TiPt2TeSSe4, sheet; GGA-PBEsol; formation energy from the elements: -0.5 eV/atom
O₄TiZr [I4̄m2], at a (001) biaxial strain of +1.6%; mBJ; computed widest gap in the density of states around EF: 2.961 eV; computed E_gap (HOMO-LUMO): 2.961 eV [experiment: unstrained O4TiZr (alloy, Pbcn): band gap 3.65 eV (diffuse reflectance at room temperature)]
tetragonal HfO₂, (100)-oriented surface, slab thickness = 3.6 Å; HSE06@PBE; EA: 1.6 eV [experiment: HfO2 (phase not stated): electron affinity 2.5 eV]
AlN₃Sc₂ [Immm], (001)-oriented surface, slab thickness = 18.3 Å; DFT-LDA; EA: 3.1 eV
AlAs₃Sc₂ [Immm], (001)-oriented surface, slab thickness = 17.2 Å; GGA-PBE; WF: 4.1 eV
C54-Si₂Ti, (010)-oriented surface, slab thickness = 10.2 Å; AM05; near-Fermi-level density of states (DOS, window half-width ≈ 0.2 eV): 0.529 states/eV per atom
Cd3TeSe2 [Cmc21]; Stillinger-Weber (force field); volume per atom: 30 Å³ per atom
CoSn₂ [I4/mcm]; GGA-PBE; near-Fermi-level density of states (DOS, window half-width ≈ 0.2 eV): 0.490 states/eV per atom
Bi₂Rb₂SSc₂ [I4/mmm], Sb substituting for Bi (SbBi), sublattice concentration 1/10; GGA-PBE; energy of substitution: -0.3 eV
Ga2AlN3 [Cmc21], Hg substituting for Al, 1 in 4; MACE-MPA-0 (machine-learned potential); energy of substitution: 6.7 eV
AlGaN₂ [P3m1], (112̄0)-oriented surface, slab thickness = 7.9 Å; GGA-PBEsol; average nearest-neighbor distance: 1.861 Å; film thickness (nucleus to nucleus): 6.399 Å; smallest interatomic separation: 1.796 Å
AlGaN₃Sc [P3m1], (112̄0)-oriented surface, slab thickness = 4.6 Å; GGA-PBE; EA: 3.6 eV
Cl₂HgO₂Ti, freestanding sheet; HSE06 hybrid DFT (remark: doubtful); EA: 5.4 eV
AlB₃N₄, freestanding sheet; rSCAN (remark: doubtful: the cell and its end members may not have kept one structure); mixing energy relative to isostructural BN and AlN sheets: 273.9 meV atom⁻¹
rhombohedral FOY, (0001)-oriented surface, slab thickness = 12.5 Å; GGA-PBEsol; EA: 1.8 eV
MgTe₃Zn₂ [P3m1], (112̄0)-oriented surface, slab thickness = 8.9 Å; GGA-PBE; computed bandgap: 1.9 eV
MgSe₂Zn [P3m1], (112̄0)-oriented surface, slab thickness = 6.2 Å; PBE0@PBE; computed bandgap: 4.1 eV
Mo₂P₄TaW [Cm], neutral P vacancy (VP) (next to 3 Mo, 1 Ta and 2 W), 24-atom supercell, elemental reference states; MACE-MPA-0 (machine-learned potential); E_form: 2.7 eV
CsCl-type LaZn [Pm-3m], (110) surface, 8.0 Å film; r2SCAN meta-GGA (remark: doubtful: it includes the strain energy of another functional's geometry); surface energy γ: 0.8 J/m²
Gd4TiO4Se4 [C2/m]; r2SCAN meta-GGA; maximum atom-resolved spin moment: 6.836 μ_B
NiPtZr₂ [Amm2], (010)-oriented surface, slab thickness = 8.4 Å; GGA-PBEsol; near-Fermi-level density of states (DOS, window half-width ≈ 0.2 eV): 0.795 states/eV per atom
MoS₇SeW₃ [P3m1], Sb substituting for Se (SbSe), sublattice concentration 1/4; PBE+D3(BJ); a-axis length: 3.167 Å; c lattice constant: 24.53 Å; mean dopant-site bond length (CN = 3): 2.772 Å; volumetric strain based on volume per atom: 0.576 %
6R-CaSi₂, (112̄0)-oriented surface, slab thickness = 5.8 Å; PBE+D3; computed bandgap: 0.0 eV [experiment: bulk CaSi2 (6-layer polytype, R-3m): band gap 0 eV (metallic, no gap)]
Ge₄Si₃Ta [P4̄3m], Al substituting for Si (AlSi), x_Al = 8.33%; r2SCAN meta-GGA (remark: doubtful); near-Fermi-level density of states (DOS, window half-width ≈ 0.4 eV): 0.300 states/eV per atom
MoS₆TaW, neutral S vacancy (VS) (next to 1 Mo and 2 Ta) in a sheet, 27-site supercell; r2SCAN meta-GGA; near-Fermi-level density of states (DOS, window half-width ≈ 0.4 eV): 0.368 states/eV per atom
AlGa₅Sb₆ [C222]; GGA-PBEsol; a-axis length: 6.124 Å; length of lattice vector b: 18.35 Å; c lattice constant: 6.124 Å
Ni6MnSe8 [Fm-3m], neutral Se vacancy (6-fold site), 30-atom cell; GGA-PBEsol (remark: doubtful); net μ_spin per cell: 5.188 μ_B
NNbTa [P3m1], (112̄0)-oriented surface, slab thickness = 7.7 Å; GGA-PBEsol; WF: 3.7 eV
SnO, In substituting for Sn in a sheet, 25% In; GGA-PBE; WF: 4.5 eV
FeMn [P4/mmm], (110)-oriented surface, slab thickness = 5.1 Å; DFT-LDA (remark: doubtful); surface energy γ: 4.3 J/m²
LuTiN2 [P4/mmm]; GGA-PBEsol; lowest q = 0 optical phonon frequency ν_opt (minus sign if imaginary): 209.3 cm^-1
Ga2Al4As2PSb3 [Pm]; GGA-PBEsol; mean bond length at the As site for 4-fold coordination: 2.498 Å; mean bond length at the P site for 4-fold coordination: 2.422 Å